Calculated properties

MS2 predicts that IrNiSi2 (space group Pmn2_1, no. 31) (+0.75% shear strain between [100] and [001]) has a calculated energy band gap of 0.00 eV. LDA predicts that CoAgCu2 (space group Pmm2, no. 25) (-1.6% uniaxial strain along [001]) has a calculated energy band gap of 0.00 eV. PBEsol predicts that ordered GaAs0.75P0.25 (space group P-43m, no. 215) has a calculated energy band gap of 0.73 eV. Experimentally, GaAs0.75P0.25 (alloy, F-43m) has a band gap of 1.72 eV (film, photoluminescence). revTPSS gives ZrAl (space group P4/mmm, no. 123) (-0.8% uniaxial strain along [001]) a calculated energy band gap of 0.00 eV. As measured, unstrained ZrAl (Cmcm) has a band gap of 0 eV (metallic, no gap). optB88-vdW predicts that WSiC2 (space group P6_3mc, no. 186) (+1.5% uniaxial strain along [11-20]) has a calculated energy band gap of 0.00 eV. r2SCAN+D3(BJ) predicts that InAl2B3N6 (space group Amm2) has a calculated energy band gap of 2.04 eV. PBE+D3(BJ) gives GaBNAs (space group P-6m2, no. 187) (at 1 GPa) a calculated energy band gap of 0.00 eV. PBE gives Al2O3 (space group P6_1, no. 169) a calculated energy band gap of 4.38 eV. As measured, Al2O3 (α, R-3c) has a band gap of 8.8 eV (direct). TPSS gives MgPbO2 (space group Amm2) a calculated energy band gap of 0.71 eV. HSE06@PBE predicts that CsCdI2Br (space group Pmmm, no. 47) (-1.2% uniaxial strain along [010]) has a calculated energy band gap of 2.24 eV. GW (G0W0@PBE) gives GaN (space group Fmm2, no. 42) a calculated energy band gap of 1.67 eV. Measurements on GaN (2H, P63mc) find a band gap of 3.4 eV. PBE+D3 predicts that γ-Ge3N4 (space group Fd-3m) (+3% uniaxial strain along [001]) has a calculated energy band gap of 1.93 eV. PBEsol+D3(BJ) predicts that Li3Ag2F5 (space group Immm, no. 71) (+1.6% biaxial strain in the (001) plane, other dimensions held) has a calculated energy band gap of 0.87 eV. rev-vdW-DF2 predicts that In2S3 (space group R-3c) (+2% biaxial strain in the (10-10) plane, other dimensions held) has a calculated energy band gap of 0.00 eV. When unstrained In2S3 (beta, tetragonal, I41/amd) is measured, the band gap is 2.0 eV (single crystal, optical absorption). HSE06@PBE predicts that GaAl2N3 (space group Immm, no. 71) has a calculated energy band gap of 3.76 eV. Measurements on GaAl2N3 (alloy, P63mc) find a band gap of 4.87 eV (film, optical transmittance and reflectance). PBE predicts that rutile SnO2 (remark: doubtful: the gap is so narrow that the bands may be crossed or inverted) has a calculated energy band gap of 0.05 eV. When it is measured, the band gap is 3.5 eV (rutile). HSE06@PBE predicts that ordered Hg0.25Cd0.75S0.5Se0.5 (space group P3m1, no. 156) (on the lattice of HgZn3S2Se2) has a calculated energy band gap of 1.43 eV. PBE0 gives ordered PbHf0.5Ti0.5O3 (space group P4mm, no. 99) a calculated energy band gap of 4.24 eV. mBJ gives O3-NiO2 (+2.4% biaxial strain in the (0001) plane) a calculated energy band gap of 1.87 eV. SCAN gives karrooite (MgTi2O5) (space group Cmcm, no. 63) (-1% biaxial strain in the (100) plane) a calculated energy band gap of 3.23 eV. In the lab, unstrained MgTi2O5 (Cmcm) shows a band gap of 3.6 eV (298 K). PBE+D3(BJ) predicts that Ca4CI4 (space group I4/mmm, no. 139) (at 4.5 GPa) has a calculated energy band gap of 0.00 eV. PBEsol gives Mg6S3Se2Te (space group P3m1, no. 156) a calculated energy band gap of 1.26 eV. PBEsol predicts that ordered Tl2CTe0.5Se0.25S0.25 (space group R3m, no. 160) (+2% biaxial strain in the (11-20) plane) has a calculated energy band gap of 0.00 eV. r²SCAN predicts that Ge5Si7 (space group P3m1, no. 156) (+2% uniaxial strain along [1-100], other dimensions held) has a calculated energy band gap of 0.26 eV. HSE06 gives LiCrS2 (space group C2/m, no. 12) (+0.8% biaxial strain in the (001) plane) a calculated energy band gap of 2.15 eV. PBE predicts that ordered Sc0.25In0.5Al0.25N (space group C2/m, no. 12) has a calculated energy band gap of 1.50 eV. PBE0@PBE gives 4H-ZnSe (space group P63mc) (+2.4% biaxial strain in the (0001) plane) a calculated energy band gap of 2.90 eV. As measured, unstrained ZnSe (F-43m) has a band gap of 2.67 eV (300 K, direct). PBE gives ordered Hf0.4Ti0.6N (space group I4/mmm, no. 139) a calculated energy band gap of 0.00 eV. LDA (VWN) gives SnNiPF (space group P4/mmm, no. 123) (at 8 GPa) a calculated energy band gap of 0.00 eV. optB88-vdW gives Ag5CdSn2 (space group Pmm2, no. 25) a calculated energy band gap of 0.00 eV. PBEsol predicts that HfW5N6 (space group C2/m, no. 12) has a calculated energy band gap of 0.00 eV. SCAN gives RbCuTiN2 (space group P-4m2, no. 115) (+1.5% uniaxial strain along [001]) a calculated energy band gap of 1.02 eV.